Within HSE06, Sn$_5$CdO$_6$ in Cm is found to have a calculated band gap of 0.97 eV. In experiments on CdS (cubic, F-43m), the band gap is 2.5 eV (direct). Within HSE06@PBE, CdS in P6$_3$mc is found to have a calculated direct band gap of 1.936 eV. beta-SnSe (-1% biaxial strain in the (010) plane) was studied in LDA, where its strain energy E$_s$ equals 1.981 meV per atom and its ⟨σ$_∥$⟩ (tension positive) equals -1.318 GPa. Fe5CoSe6 in P-3m1 was studied in MACE-MPA-0 (machine-learned potential), where its E$_{form}$ equals -0.09 eV/atom. Within PET-OMat-S (machine-learned potential), MgPb$_2$S$_2$Se in Imm2 (-4.5% biaxial strain in the (001) plane) is found to have a strain energy E$_s$ of 32.81 meV per atom and a ⟨σ$_∥$⟩ (tension positive) of -4.865 GPa. Within LAK, CoP in Fm-3m (remark: doubtful: it includes the strain energy of another functional's geometry) is found to have a relative total energy (Pnma phase taken as zero) of 515.1 meV per atom. Within PBEsol, WZrS$_4$ in C2 (remark: doubtful: it includes the strain energy of another functional's geometry) is found to have a relative energy E$_{rel}$ (reference: I-4 ordering) of -56.00 meV per atom. InGaPAs in Pmm2 was studied in SCAN, where its calculated direct band gap equals 0.367 eV. Within GW (G0W0 from PBE), NaScHf$_2$O$_6$ in I-42m (at 16 GPa) is found to have a calculated band gap of 5.32 eV. Within PBEsol, Sn2Ge3SiN8 in C2/m (+1.6% uniaxial strain along [100], other dimensions held) is found to have a calculated direct band gap of 0.885 eV. AsTe in Fm-3m (+1% biaxial strain in the (001) plane) was studied in SevenNet-l3i5 (machine-learned potential), where its mean atomic volume equals 26.6 A^3/atom. Within PBEsol, In$_2$Ga in P-62m is found to have a mean atomic volume of 22.9 A^3/atom. K5NaS3 in P-62m was studied in r2SCAN, where its calculated direct band gap equals 1.850 eV. Within PBE, HgLi3 in I4/mmm is found to have a mean magnitude of the group velocity on the Fermi surface of 7.681 10⁵ m/s. Within PET-OMAD-S (machine-learned potential), TiPd$_2$Zn in Fm-3m is found to have an E$_{form}$ of -0.60 eV/atom. Within PBEsol, RhNi2Cu2 in I4/mmm is found to have a mean atomic volume of 11.5 A^3/atom. SiGe in P3m1 was studied in Tersoff (force field), where its shear modulus (VRH average) equals 56.12 GPa, its E$_{Hill}$ equals 138.3 GPa, its c$_{11}$ equals 169.8 GPa, its c$_{12}$ equals 48.99 GPa, its c$_{13}$ equals 39.87 GPa and its c$_{33}$ equals 178.7 GPa. In experiments on AsI3 (R-3), the highest zone-centre phonon is 216 cm⁻¹ (solid-state vibrational spectra). AsI$_3$ in R-3 was studied in r²SCAN+D3(BJ) (remark: without LO-TO splitting), where its highest-frequency Γ mode without LO–TO splitting equals 206 cm⁻¹. Experiment gives Ir (Fm-3m) a longitudinal speed of sound of 5380 m/s, or 5.38 km/s (fcc, 293 K), a transverse speed of sound of 3.14 km/s (cubic, 0 K) and a Debye temperature of 425 K (A1). face-centered cubic Ir was studied in MEAM (force field), where its longitudinal sound speed in the polycrystalline material equals 5.458 km/s, its isotropic aggregate V$_S$ equals 3.159 km/s and its Debye temperature Θ$_D$ from the average sound velocity equals 431.5 K. Within r2SCAN, YNi4B in P6/mmm is found to have a DOS within ~0.4 eV of E$_F$ of 0.558 states/eV per atom. Measurements on unstrained ZrSiO4 (zircon, I41/amd) find a = 6.61, c = 6.01 Å and a density of 4.56 g/cm³. ZrSiO$_4$ in I4$_1$/amd (-1.5% biaxial strain in the (001) plane) was studied in PBEsol, where its cell parameter a equals 6.519 Å, its c-axis lattice parameter equals 6.049 Å, its D$_{calc}$ equals 4.737 g/cm³, its mean nearest-neighbor separation equals 1.705 Å, its shortest O–X distance (X in the first shell) equals 1.628 Å and its first-shell O bond distance (max.) equals 1.628 Å. InAl$_2$P$_3$ in P3m1 (-3.6% biaxial strain in the (0001) plane) was studied in r2SCAN, where its ε(0) equals 10.1. Within LDA, Ga4P3As in Amm2 (+2.25% uniaxial strain along [100]) is found to have a strain energy E$_s$ of 4.092 meV per atom and a tension-positive uniaxial stress of 2.946 GPa. In experiments on Sc3InC (Pm-3m), a = 4.54 Å (powder). Within PBE, antiperovskite Sc3InC in Pm-3m is found to have a D$_{calc}$ of 4.593 g/cm³, a mean nearest-neighbor separation of 2.467 Å, a cell parameter a of 4.557 Å and an avg. NN distance at the In site (12 neighbors) of 3.222 Å. In experiments on GeO2 (P42/mnm), the volume is 9.21 Å³/atom (diffraction). GeO$_2$ in C2/c was studied in PBEsol, where its mean atomic volume equals 15.7 A^3/atom. Within GFN1-xTB (tight binding), a two-dimensional structure of W$_2$MoS$_6$ is found to have a calculated band gap of 1.84 eV. In the lab, NbC (B1, Fm-3m) shows a density of 7.798 g/cm³ (X-ray density). NbC in P-6m2 was studied in PBE, where its D$_{calc}$ equals 7.495 g/cm³, its mean nearest-neighbor separation equals 2.276 Å, its cell parameter a equals 3.054 Å, its c-axis lattice parameter equals 2.878 Å and its avg. NN distance at the C site (6 neighbors) equals 2.276 Å. Cs$_2$FI in R-3m was studied in revPBE+D3(BJ), where its effective mass of electrons equals 0.41 m0. Within AM05, Ir2Sb in Fm-3m is found to have a mean atomic volume of 17.9 A^3/atom. Within rigid-ion Morse (force field), cubic BaTiO$_3$ in Pm-3m (+1.2% biaxial strain in the (001) plane) is found to have a strain energy E$_s$ of 2.304 meV per atom and a ⟨σ$_∥$⟩ (tension positive) of 2.361 GPa. Within PBE, Li$_3$AsO$_4$ in Pnma (on the lattice of Li3PO4) (remark: doubtful) is found to have an orientationally averaged effective hole mass (harmonic average) of 4.180 m0. Within GFN1-xTB (tight binding), Mo6CaS8 in R-3 (+0.8% uniaxial strain along [0001]) is found to have a DOS within ~0.4 eV of E$_F$ of 0.558 states/eV per atom, a strain energy E$_s$ of 0.513 meV per atom and a tension-positive uniaxial stress of 1.181 GPa.